Calculated properties

Ge3C2 (I-4m2), neutral Ge vacancy (site 1 of 4), 50-atom cell, Ge-rich; HSE06 (remark: doubtful: it includes the strain energy of another functional's geometry); formation enthalpy: 5.45 eV
BaSrCrO4 (110) (P21/m), thickness t = 8.0 Å; PBEsol; largest atomic spin magnetic moment: 1.500 μB
Pr2BiO2 (I4/mmm); r2SCAN; total magnetic moment per atom: 0.83 μ_B/atom
VMoO5 (Cm), (010) surface, 5.6 Å film; HSE06; calculated electronic band gap: 0.00 eV [lab value: bulk VMoO5 (P4/n): band gap 1.6 eV (photoacoustic spectroscopy)]
Nb8Ir (Fmmm); r²SCAN+SOC; DOS within ~0.2 eV of EF: 0.841 states/eV per atom
Au5Cu (110) (P4/mmm), thickness t = 8.1 Å; AM05; work function: 4.93 eV
ordered Y2NiSi1.5Ge0.5 (Cm); PET-OMat-S (machine-learned potential); polycrystalline shear wave velocity: 3.277 km/s; elastic Debye temperature θD: 403.9 K
LaIr2GeP (P4/nmm), neutral P vacancy (V_P), 30-atom simulation cell; r2SCAN; mean outward NN displacement Δr around the defect: 0.138 Å; maximum host-atom displacement Δr_max: 0.360 Å